Ge2LaPdZn (space group I-4m2), -2% (110) biaxial strain / HSE06 hybrid DFT / lowest zone-center optical phonon frequency (negative if imaginary) 40.96 cm^-1
Al5InO18Y6 (space group Cm) / GGA-PBEsol / V/N 11.9 Å^3/atom
Ge2HfV2Zr (space group I4mm) / GGA-PBEsol / C33 314.8 GPa / C44 100.7 GPa / Poisson's ratio from the Hill-averaged bulk and shear moduli 0.289
Al2MgSSe3 (space group Cm) / DFT-LDA / formation energy from the elements -1.03 eV/atom
N2NbTi3 (space group Imm2) / PET-OMat-S (machine-learned potential) / V/N 13.1 Å^3/atom
Mg2Pd3Sb (space group P-3m1), +1.2% (0001) biaxial strain / PET-MAD-S 1.6 (machine-learned potential) / lowest zone-center optical phonon frequency (negative if imaginary) 65.26 cm^-1
Mg3N2 (space group R-3c), under uniaxial strain of -0.5% in the [0001] direction / r2SCAN meta-GGA / theoretical energy band gap 1.86 eV [measured: unstrained Mg3N2 (Ia-3): band gap 2.8 eV]
HfNi4Pt (space group F-43m) / HSE06 hybrid DFT / V/N 12.5 Å^3/atom
HfN2W (space group P-6m2) / HSE06 hybrid DFT / V/N 12.4 Å^3/atom
BaO6PdSrZr (space group F-43m) / GGA-PBEsol (remark: doubtful) / hole effective mass (harmonic mean over directions) 2.153 m_e
LaScIn2N4 (space group C2/m) / r2SCAN meta-GGA / hole effective mass (harmonic mean over directions) 0.621 m_e
La2CdCuSi2 (space group P-6m2) / GGA-PBEsol (remark: doubtful) / ρab (phonon-limited, 300 K) 170.1 μΩ·cm / phonon contribution to the c-axis resistivity at 300 K 322.7 μΩ·cm / electron-phonon coupling constant λ 1.186 / electron mean free path λ (300 K) 1.163 nm
cubic antiperovskite AsMg3N / HSE06 hybrid DFT / V/N 14.8 Å^3/atom
AlAu2 (space group Cmmm) / HSE06 hybrid DFT / formation energy from the elements -0.27 eV/atom [measured: AlAu2 (phase not stated): formation enthalpy -25 kcal/mol (298 K)]
Cd3MgSSe3 (space group R3m) / GGA-PBEsol / electron effective mass 0.11 m_e
VTaRh6 (space group P4/mmm) / PET-MAD-S 1.6 (machine-learned potential) / C44 171.8 GPa / Poisson's ratio from the Hill-averaged bulk and shear moduli 0.253 / longitudinal acoustic velocity (polycrystalline average) 5.772 km/s / speed of sound (shear waves, polycrystal) 3.318 km/s / Debye temperature from elastic constants 455.7 K
CuMoPtTa (space group Pmmm) / HSE06 hybrid DFT / average DOS within approximately ±0.2 eV of the Fermi level 0.533 states/eV per atom / average band velocity magnitude at EF 6.151 10⁵ m/s
Ba2O4Si (space group Fddd) / SevenNet-l3i5 (machine-learned potential) / V/N 18.2 Å^3/atom [measured: Ba2O4Si (Pnma): volume 15.84 Å³/atom (diffraction)]
FH7MgSrZn2 (space group Amm2) / r2SCAN meta-GGA / hole effective mass (harmonic mean over directions) 0.660 m_e / highest phonon frequency at q = 0 for the cell used in the calculation 1654 cm^-1
NiC2N2S2 (space group P-1) / rVV10+SOC / theoretical energy band gap 0.48 eV [measured: NiC2N2S2 (C2/m): band gap 2.5 eV (powder, diffuse reflectance)]
ordered AlSe0.5S0.5 (space group P3m1), keeping the Ga2SeS lattice / r2SCAN+D3(BJ)-ATM / theoretical minimum vertical band gap 2.721 eV
Ba2Sn (space group I4/mmm) / r2SCAN meta-GGA (remark: doubtful: it relaxed to a cell whose proportions differ from the given one's by over 8%) / lowest zone-center optical phonon frequency (negative if imaginary) 55.59 cm^-1
LiNbO3-type ZnGeO3 (space group R3c) / rigid-ion Morse (force field) / V/N 9.4 Å^3/atom
F6KLaPb (space group P3) / r2SCAN+rVV10 (remark: doubtful) / formation energy from the elements -3.58 eV/atom
AgF6NaSn2 (space group R3) / GGA-PBEsol / low-frequency dielectric constant 12.2
ordered Mg0.5Zn0.5Ga3 (space group P4/mmm) / r2SCAN meta-GGA / average DOS within approximately ±0.2 eV of the Fermi level 0.322 states/eV per atom
fergusonite LuNbO4 (space group C2/c), +1% biaxial strain in the (001) plane / PET-MAD-S 1.6 (machine-learned potential) / lowest zone-center optical phonon frequency (negative if imaginary) 103.8 cm^-1
V3W5 (space group Im-3m), keeping the Ta3W5 lattice / r2SCAN meta-GGA / average DOS within approximately ±0.2 eV of the Fermi level 0.718 states/eV per atom
4H hexagonal Ag, +1% (0001) biaxial strain / GFN1-xTB (tight binding) / E(ε) − E(0) 1.349 meV atom⁻¹ / average in-plane normal stress (+ tensile, − compressive) 1.181 GPa
AgInMnZn (space group P4mm), under uniaxial strain of -0.75% in the [110] direction / HSE06 hybrid DFT (remark: doubtful: it relaxed to a cell whose proportions differ from the given one's by over 8%) / lowest zone-center optical phonon frequency (negative if imaginary) 68.24 cm^-1
Bi2In2Sn (space group C2/m) / PET-OMat-S (machine-learned potential) / formation energy from the elements 0.04 eV/atom
MgPdRhZn (space group F-43m) / GGA-PBEsol (remark: without LO-TO splitting) / ω_max(Γ) 308 cm^-1